Calculated properties

Compound & Symmetry & Case & Theory & Volume [Å³/atom] & experiment \\
\hline
hexagonal Ni$_2$Nb$_3$ & #194 & - & r2SCAN+rVV10 & 16.3 & - \\
monoclinic Mo$_8$Nb$_2$Ta & #12 & - & r2SCAN & 16.2 & - \\
CaTi2O4 & Cmcm & +0.5% biaxial strain in the (001) plane & PET-MAD-S 1.6 (machine-learned potential) & 10.8 & unstrained CaTi2O4 (Cmcm): volume 10.87 Å³/atom (diffraction) \\
ErSH & P-6m2 & - & r2SCAN & 14.6 & - \\